Calculated properties

aluminum niobium oxide (AlNbO4) (P2/c, monoclinic) by WC -> volume 10.1 Å³/atom
Ge3Hf3N8 (P-6, hexagonal) by PET-OMat-S (machine-learned potential) -> volume 14.9 Å³/atom
Ag2Ga intermetallic (P-62m, hexagonal) by r2SCAN meta-GGA -> volume 16.7 Å³/atom
TaNO (C2/m), -1.6% uniaxial strain along [100] by MACE-MPA-0 (machine-learned potential) -> volume 13.8 Å³/atom; vs expt.: unstrained TaNO (C2/m): volume 13.51 Å³/atom (diffraction)
La3Sc2As5 (C2/m), at 6 GPa by DFT (PBEsol) -> volume 23.3 Å³/atom
yttrium iron germanide (YFe10Ge2) (Immm, orthorhombic) by DFT (PBE) -> volume 13.1 Å³/atom
BiTaTe2Se2 (P3m1) by PBE+D3(BJ) -> volume 26.1 Å³/atom
fcc Ti by r2SCAN meta-GGA -> volume 17.4 Å³/atom; vs expt.: Ti (P63/mmc): volume 17.66 Å³/atom (diffraction)
B3 ZrC by WC -> volume 16.2 Å³/atom; vs expt.: ZrC (Fm-3m): volume 12.98 Å³/atom (298 K, diffraction)
Pt3Cu3Al2 intermetallic (R-3m, rhombohedral) by EAM (force field) -> volume 13.1 Å³/atom
Ag3Bi intermetallic (Pm-3m, cubic) by DFT-LDA -> volume 18.9 Å³/atom
ruthenium cobalt silicide (RuCo3Si8) (C2/m, monoclinic) by GFN1-xTB (tight binding) -> volume 14.4 Å³/atom
ordered Ge0.25Si0.75 (P-4m2, tetragonal), under biaxial strain of +3% in the (100) plane by DFT (PBEsol) -> volume 21.7 Å³/atom
CdHg6Se2Te5 (R3m) by MACE-MPA-0 (machine-learned potential) -> volume 35.3 Å³/atom
NiAs-type TiS by DFT (PBE) -> volume 14.9 Å³/atom; vs expt.: volume 15.18 Å³/atom (diffraction)
cubic BaTiO3, under biaxial strain of -1.2% in the (111) plane by rigid-ion Morse (force field) -> volume 12.6 Å³/atom; vs expt.: unstrained BaTiO3 (Pm-3m): volume 12.89 Å³/atom (diffraction)
HgZnSSe (R3m, rhombohedral), under biaxial strain of +3% in the (0001) plane by DFT-LDA -> volume 24.0 Å³/atom
sodium lanthanum tin oxide (NaLaSn2O6) (I-42m, tetragonal), under biaxial strain of +1% in the (110) plane by MACE-MPA-0 (machine-learned potential) -> volume 13.4 Å³/atom
cobalt germanide (CoGe) (Pm-3m, cubic) by DFT-LDA -> volume 11.6 Å³/atom
ZrTiSi4 (F222), +1.6% biaxial strain in the (001) plane by PET-OMAD-S (machine-learned potential) -> volume 15.5 Å³/atom
Ge2Sb2Te5 (Cm, monoclinic), under biaxial strain of -1% in the (001) plane by SevenNet-l3i5 (machine-learned potential) -> volume 31.8 Å³/atom
lead hafnium zirconium oxide (Pb3HfZr2O9) (Cmmm, orthorhombic) by WC -> volume 14.2 Å³/atom
YCo5 (P6/mmm), -0.5% biaxial strain in the (10-10) plane by MACE-MPA-0 (machine-learned potential) -> volume 13.8 Å³/atom; vs expt.: unstrained YCo5 (P6/mmm): volume 14.06 Å³/atom (diffraction)
aluminum ruthenium oxide (AlRuO3) (Pm-3m, cubic) by DFT (PBE) (remark: not the ground state) -> volume 10.2 Å³/atom